DFT results

[HSE] NaN3 [I4/mcm]: bulk modulus K at the HSE06 level = 30 GPa, modulus of rigidity from HSE06 = 11 GPa, E (HSE06) = 29 GPa [measured: NaN3 (C2/m): bulk modulus = 17.56 GPa (equation of state)]
[HSE] cuprite Cu2O: bulk modulus K at the HSE06 level = 113 GPa, modulus of rigidity from HSE06 = 11 GPa, E (HSE06) = 33 GPa [measured: bulk modulus = 105 GPa, shear modulus = 10.3 GPa (single crystal, ultrasonic), Young's modulus = 30.12 GPa (cuprite)]
[HSE06+D3] 2H-MoS2 [P63/mmc]: bulk modulus K at the HSE06 level = 75 GPa, modulus of rigidity from HSE06 = 56 GPa, E (HSE06) = 135 GPa [measured: bulk modulus = 53.4 GPa (powder, energy-dispersive synchrotron XRD in a diamond anvil cell), Young's modulus = 200 GPa (bulk, approximate)]
[HSE] γ-TiCu [P4/nmm]: bulk modulus K at the HSE06 level = 140 GPa, modulus of rigidity from HSE06 = 69 GPa, E (HSE06) = 178 GPa [measured: TiCu (amorphous): Young's modulus = 98.6 GPa (metallic glass)]